DFT results

With HISS, we obtain for Br incorporated on the F sublattice (Br_F) in a sheet of CuF3 (copper(III) fluoride) (1 in every 24 substituted) a theoretical widest gap near the Fermi level of 2.595 eV, a theoretical gap between filled and empty levels of 2.595 eV, a net spin moment of the cell of 16 μB and a largest spin moment on one atom of 1.336 μB.
Experimentally, BaLa2ZnO5 (I4/mcm) has an optical gap of 4.7 eV (roughly, from a Tauc plot for an indirect gap, at an unstated temperature, by diffuse reflectance, on a powder). With GW (G0W0 from PBEsol), we obtain for Ca substituting for Ba in BaLa2ZnO5 in I4/mcm (1 in 4) (remark: doubtful: the step to a band edge, which was taken from another method's bands, may not hold here) a theoretical widest gap near the Fermi level of 5.044 eV and a theoretical gap between filled and empty levels of 5.044 eV.
When undoped CdFe2O4 (Fd-3m) is measured, the band gap is 2.3 eV. Calculations on the neutral O self-interstitial (O_i) in CdFe2O4 (cadmium ferrite) in I41/amd (supercell size: 28 atoms) with HISS yield a theoretical widest gap near the Fermi level of 3.851 eV, a theoretical gap between filled and empty levels of 3.851 eV, a net spin moment of the cell of 0.000 μB and a largest spin moment on one atom of 4.255 μB.
With HISS, we obtain for Fr2NaTlF6 in Fm-3m a theoretical widest gap near the Fermi level of 6.473 eV and a theoretical gap between filled and empty levels of 6.473 eV.
Calculations on a neutral Te vacancy defect (Vac_Te) (site 4 of 6) in Cd2ZnTe3 in Pm (supercell size: 24 atoms) with GW (G0W0 from r2SCAN) yield a theoretical widest gap near the Fermi level of 1.401 eV and a theoretical gap between filled and empty levels of 1.401 eV.
With DD-PBE0, we obtain for RaHN in I4mm a theoretical widest gap near the Fermi level of 2.091 eV and a theoretical gap between filled and empty levels of 2.091 eV.
With BLYP, we obtain for the neutral Zn self-interstitial (Zn_i) in ordered ZnS0.25Se0.75 in P-43m (supercell size: 32 atoms) a theoretical widest gap near the Fermi level of 0.948 eV and a theoretical gap between filled and empty levels of 0.000 eV.
In the lab, SrTiO3 (Pm-3m) shows a band gap of 3.2 eV (powder, photoelectrochemical photocurrent spectrum). Calculations on cubic SrTiO3 in Pm-3m with HSE yield a theoretical widest gap near the Fermi level of 3.360 eV and a theoretical gap between filled and empty levels of 3.360 eV.
Experiment gives undoped AgIn5Te8 (P-42m) a band gap of 1.11 eV (optical). With evGW0@r2SCAN, we obtain for Se incorporated on the Te sublattice (Se_Te) (next to 1 Ag and 2 In) in AgIn5Te8 in P-42m (1 in every 16 substituted) a theoretical widest gap near the Fermi level of 1.046 eV and a theoretical gap between filled and empty levels of 1.046 eV.
With HSE, we obtain for a neutral Cu interstitial in InGa2Al2P5 in I-4m2 (30-atom cell) a theoretical widest gap near the Fermi level of 1.784 eV and a theoretical gap between filled and empty levels of 0.000 eV.
When undoped PtS2 (P-3m1) is measured, the band gap is 0.7 eV (powder, quoted from Hulliger). With HSE, we obtain for In incorporated on the Pt sublattice (In_Pt) in 1T-platinum disulfide (1 in every 9 substituted) a theoretical widest gap near the Fermi level of 1.007 eV and a theoretical gap between filled and empty levels of 0.000 eV.
With HSE, we obtain for Cu incorporated on the Ag sublattice (Cu_Ag) in AgHg2GaS4 in I-42m (1 in every 4 substituted) a theoretical widest gap near the Fermi level of 1.167 eV and a theoretical gap between filled and empty levels of 1.167 eV.